Cu2Zn(PO4)(OH)3·2H2O (P21/c): calculated and measured properties

Volume: calculated: r²SCAN 9.05 Å³/atom; r2SCAN+U 9.06 Å³/atom | experiment: 9.18 Å³/atom (296 K, diffraction)